Simulation summary

compound; space group; functional; remark; result; lab value
MgNiC2N2; R-3m; DFT-r2SCAN; the magnetic order is undecided; "largest atomic moment 0.33 μB; magnetisation 0.04 T; size of the spin polarisation at Fermi level 9 %; lead of parallel spins over the best other order 1 meV per magnetic atom"; -
MnMgKSb2; I-4m2; DFT-r2SCAN; -; "largest atomic moment 4.22 μB; magnetisation 0.32 T; size of the spin polarisation at Fermi level 100 %; lead of parallel spins over the best other order 57 meV per magnetic atom"; -
Cu2Li2O3; C2/c; DFT-r2SCAN; -; "largest atomic moment 0.59 μB; magnetisation 0.00 T; lead of parallel spins over the best other order -26 meV per magnetic atom"; -
AuEuGe; R32; DFT-r2SCAN; -; "largest atomic moment 6.75 μB; magnetisation 1.16 T; size of the spin polarisation at Fermi level 83 %; lead of parallel spins over the best other order 0.0 meV per magnetic atom"; -
orthorhombic K2Mn2S3O12; -; r2SCAN+U; -; "largest atomic moment 4.29 μB; magnetisation 0.00 T; lead of parallel spins over the best other order -2 meV per magnetic atom"; -
scheelite-type CrTbO4; -; r2SCAN+U; "4f moments left out; the magnetic order is undecided"; "largest atomic moment 0.80 μB; magnetisation 0.00 T; lead of parallel spins over the best other order 0.0 meV per magnetic atom"; ordered moment = 8.97 μB (for Tb, 2 K, neutron powder diffraction)
Mn5Ni4O14; P-1; r2SCAN+U; -; "largest atomic moment 2.57 μB; magnetisation 0.37 T; lead of parallel spins over the best other order -51 meV per magnetic atom"; -
Fe4Li5As4; P4mm; DFT-r2SCAN; -; "largest atomic moment 3.11 μB; magnetisation 0.00 T; lead of parallel spins over the best other order -160.2 meV per magnetic atom"; -
double perovskite CuSr2TeO6; -; DFT-PBE; -; "largest atomic moment 0.60 μB; magnetisation 0.09 T; lead of parallel spins over the best other order 5 meV per magnetic atom"; ordered moment = 0.69 μB (for Cu, at 1.5 K, by neutron diffraction)
Fe2Ag3NaO6; C2/m; r2SCAN+U; -; "largest atomic moment 3.64 μB; magnetisation 0.62 T; size of the spin polarisation at Fermi level 100 %; lead of parallel spins over the best other order 36 meV per magnetic atom"; -
FeO; C2/c; DFT-HSE06; -; "largest atomic moment 3.39 μB; magnetisation 0.00 T"; FeO (Fm-3m): ordered moment = 4.03 μB (for Fe, for the composition Fe₀.₉₉O, at 8 K, by neutron diffraction, on a powder)
Fe2Hf3Ta2O13; C2/m; DFT-PBE; -; "largest atomic moment 3.29 μB; magnetisation 0.00 T; lead of parallel spins over the best other order -35 meV per magnetic atom"; -
CsFeS2O8; P-3; DFT-r2SCAN; -; "largest atomic moment 3.99 μB; magnetisation 0.00 T; lead of parallel spins over the best other order -8 meV per magnetic atom"; -
Ni2Rb3Cs4F11; I4/mmm; DFT-r2SCAN; -; "largest atomic moment 1.69 μB; magnetisation 0.00 T; lead of parallel spins over the best other order -77 meV per magnetic atom"; -
FeMnF6; P-1; DFT-r2SCAN; -; "largest atomic moment 3.94 μB; magnetisation 0.12 T; lead of parallel spins over the best other order -87 meV per magnetic atom"; -
SnCr3O6; R-3; r2SCAN+U; -; "largest atomic moment 2.42 μB; magnetisation 0.00 T; lead of parallel spins over the best other order -52 meV per magnetic atom"; -
AgThSi; P-6m2; DFT-r2SCAN; the magnetic order is undecided; "largest atomic moment 0.11 μB; magnetisation 0.06 T; size of the spin polarisation at Fermi level 27 %; lead of parallel spins over the best other order 3 meV per magnetic atom"; -
ZnMo2O16P4; P-421c; r2SCAN+U; -; "largest atomic moment 0.41 μB; magnetisation 0.00 T; lead of parallel spins over the best other order -3 meV per magnetic atom"; -
Mn2OsPdSb2; P-4m2; DFT-PBE; -; "largest atomic moment 3.40 μB; magnetisation 0.63 T; size of the spin polarisation at Fermi level 21 %; lead of parallel spins over the best other order 12 meV per magnetic atom"; -
TiRbCl3; R-3c; r2SCAN+U+rVV10; -; "largest atomic moment 1.57 μB; magnetisation 0.00 T; lead of parallel spins over the best other order -4 meV per magnetic atom"; -
Mn2Cl5; Cc; r2SCAN+U+rVV10; -; "largest atomic moment 4.33 μB; magnetisation 0.00 T; lead of parallel spins over the best other order -3 meV per magnetic atom"; -
TcMnO3; Pnma; r2SCAN+U+rVV10; -; "largest atomic moment 4.16 μB; magnetisation 0.00 T; lead of parallel spins over the best other order -159 meV per magnetic atom"; -
CoCrAs; P4/nmm; DFT-PBE; -; "largest atomic moment 2.59 μB; magnetisation 0.00 T; size of the spin polarisation at Fermi level 0.0 %; lead of parallel spins over the best other order -76 meV per magnetic atom"; -
Zr4GdC4N; P4/nmm; DFT-r2SCAN; the magnetic order is undecided; "largest atomic moment 6.88 μB; magnetisation 0.60 T; size of the spin polarisation at Fermi level 4 %; lead of parallel spins over the best other order 0.0 meV per magnetic atom"; -